DFT results

VW₂MoSi₈ (No. 10)
functional: SCAN
calculated VBM–CBM gap: 0.00 eV

L11 CoPt, at 12 GPa
functional: GGA-PBE
calculated VBM–CBM gap: 0.00 eV
experiment: CoPt (phase not stated) at ambient pressure: band gap = 0 eV (metallic, no gap)

sodium hexafluoroindate (No. 225)
functional: HSE06@PBE
calculated VBM–CBM gap: 6.97 eV

PbTiO₂Te (No. 123)
functional: GGA-PBEsol
calculated VBM–CBM gap: 0.00 eV

CaPbZr₂O₆ (No. 123)
functional: HSE06@PBE
calculated VBM–CBM gap: 4.16 eV

HfVO4 (Pc), on the lattice of HfWO4
functional: GGA-PBEsol
calculated VBM–CBM gap: 0.00 eV

Pb₂TeSe (No. 123)
functional: r²SCAN+rVV10
calculated VBM–CBM gap: 0.32 eV
experiment: PbSe0.5Te0.5 (alloy, Fm-3m): band gap = 0.3 eV (300 K, optical gap)

Zn₂AsBr (No. 3), +1.6% biaxial strain in the (001) plane, other dimensions held
functional: HSE06@PBE
calculated VBM–CBM gap: 1.18 eV